Compound; Space group; System; Theory; Remark; Result; observed
Rb2NaCrF6; Fm-3m; -; HISS; -; computed band gap Eg 7.37 eV; -
SnNi2U2(100) surface; P4/mbm; 10.0 Å slab; DFT-r2SCAN; doubtful: the cell isn't fully relaxed; electron work function 2.99 eV; -
SnRh2Y3; -; slab model of the (101) surface, ~10 Å thick, indexed on the ordered crystal's axes, outermost Rh replaced by Co; DFT-r2SCAN; -; electron work function 3.27 eV; -
clinopyroxene MgGeO3; C2/c; -; B1WC; -; "computed maximum gap around the Fermi energy 4.323 eV; computed occupied-unoccupied gap 4.323 eV"; MgGeO3 (Pbca): optical gap 5.68 eV (polycrystal, 295 K, diffuse reflectance)
Rh2V3Ta3(10-10) surface; R32; 8.0 Å slab; MACE-MPA-0 (machine-learned potential); -; surface energy γ 2.48 J m⁻²; -
NiIrY2(010) surface; P21/m; 6.1 Å slab; DFT-r2SCAN; -; surface energy γ 1.52 J m⁻²; -
In2Ag3Au2; C2/m; -; DFT-r2SCAN; -; "cell length a 9.699 Å; length of lattice vector b 4.046 Å; lattice parameter c 6.734 Å; calculated density 11.98 g/cm^3; mean nearest-neighbour (NN) spacing 2.899 Å; lattice angle β of the conventional cell 96.56 °"; -
Al4Ir3(0001) surface; R-3m; 6.7 Å slab; DFT-r2SCAN; -; surface energy γ 1.73 J m⁻²; -
MoGaO4F(100) surface; P4/nmm; 16.9 Å slab; DFT-PBEsol; -; CBM depth below vacuum 5.00 eV; -
VMg5O6; C2/m; -; DFT-PBEsol; -; electron effective mass m* 0.35 m_0; -
PtCoSr3O6; R-3c; indium incorporated on the cobalt sublattice, 1-in-4 replacement; DFT-r2SCAN; -; "total spin moment ms of the cell 8 μ_B; maximum site-projected spin moment 2.433 μ_B"; -
WP2; C2/m; Cl substituting for P (6-fold site), 1 in 24; vdW-DF; -; average DOS within approximately ±0.4 eV of the Fermi level 0.382 states/eV per atom; -